Sr2CaWO6 [Fm-3m, no. 225] by r²SCANh → magnetic moment 0.00 μB/atom
CsGaSi3As4 [Cm, no. 8] by r²SCAN → calculated least direct gap 0.92 eV
Ba5P4 [Cmce, no. 64] by HSE06 → calculated least direct gap 1.74 eV
K2MnAuF8 [C2/m] by r²SCAN+U+rVV10 → volume 16.2 Å³/atom
LaZn4 [Cmcm, no. 63] by r²SCAN → formation energy -0.37 eV/atom [experimental value: formation enthalpy = -0.336 eV per atom (give or take 0.031, at 298 K, by solution calorimetry in tin)]
LaNi4Be [P6/mmm, no. 191] by r²SCAN → magnetic moment 0.00 μB/atom
GdMgAu2 [Fm-3m, no. 225] by r²SCAN+rVV10 → density 11.57 g/cm³, energy above competing phases -16 meV/atom, cohesive energy 4.18 eV/atom, states at Fermi level 0.49 per eV per atom
TlGaF6 [R-3] by HSE06 → calculated band gap 5.00 eV
CuNpF6 [I4/m, no. 87] by r²SCAN → largest atomic moment 2.55 μB, magnetisation 0.08 T, lead of parallel spins over the best other order -2 meV per magnetic atom
Mn4RhBi4 [P63/mmc] by r²SCAN → density 9.52 g/cm³, energy above competing phases 120 meV/atom, cohesive energy 3.09 eV/atom, states at Fermi level 0.42 per eV per atom
La2NH3 [P-3m1, no. 164] by r²SCANh → magnetic moment 0.00 μB/atom
Ba2La2Mn4O11 [Cmmm, no. 65] by r²SCAN+U → magnetic moment 0.00 μB/atom
SrCdBi2 [I4/mmm, no. 139] by r²SCAN → volume 31.8 Å³/atom
Cs2SnSiTe4 [I-42m, no. 121] by r²SCAN+rVV10 → density 4.87 g/cm³, energy above competing phases 44 meV/atom, cohesive energy 3.14 eV/atom
HgB2O3F2 [Cmc21, no. 36] by r²SCAN+rVV10 → calculated band gap 2.61 eV
WMo2S5 [Cm, no. 8] by r²SCAN+rVV10 → formation energy -0.71 eV/atom
Sr2PtH2 [I4/mmm, no. 139] by r²SCAN+rVV10 → volume 19.1 Å³/atom
ZnNiCo3O8 [R3m, no. 160], element: Li by r²SCAN+U → mean binding energy of Li in the voids 4.99 eV per atom, mean voltage on filling with Li 4.99 V, swelling on filling with Li 0.6 %, energy above rivals once filled with Li 4 meV per atom, mean voltage of filling it with Li 4.99 V
Sn5Sb2Te8 [P-3m1, no. 164] by r²SCAN+rVV10 → formation energy -0.23 eV/atom
Ba2CuV2O8 [C2/m, no. 12] by r²SCAN+U → calculated least direct gap 1.70 eV
GdPaO4 [R-3m] by GGA-PBE → calculated least direct gap 3.16 eV
CaCu3Ni4O12 [Im-3, no. 204] by r²SCAN → formation energy -1.14 eV/atom
Ba2ZrSe4 [I4/mmm] by r²SCAN+rVV10 → calculated band gap 0.55 eV
Ni3PdS4 [P42/m, no. 84] by r²SCAN → volume 15.1 Å³/atom
CrAl8 [P-31m, no. 162] by r²SCAN → largest atomic moment 2.82 μB, magnetisation 0.00 T, size of the spin polarisation at Fermi level 0.0 %, lead of parallel spins over the best other order -89 meV per magnetic atom
Rb4Mn3Cl12 [Im-3m, no. 229] by r²SCAN+U → largest atomic moment 4.06 μB, magnetisation 0.30 T, size of the spin polarisation at Fermi level 100 %, lead of parallel spins over the best other order 11 meV per magnetic atom
Na3LaMn3O3(AsO4)3 [P63/m, no. 176] by r²SCAN+U → largest strain on taking out all its Na 4.2 %
Zr6CuAs2 [P-62m, no. 189] by r²SCAN → density 7.10 g/cm³, energy above competing phases 21 meV/atom, cohesive energy 5.60 eV/atom, states at Fermi level 0.82 per eV per atom
NdZn2Ga2 [I4/mmm, no. 139] by r²SCAN (remark: 4f levels left out) → calculated band gap 0.00 eV
KOH·2H2O [P4mm, no. 99] by r²SCAN+rVV10 → energy above competing phases -5 meV/atom
Mg2Al2O5 [Pna21, no. 33] by r²SCAN → formation energy -3.10 eV/atom
Na2AuAs [P41, no. 76] by r²SCAN → formation energy -0.49 eV/atom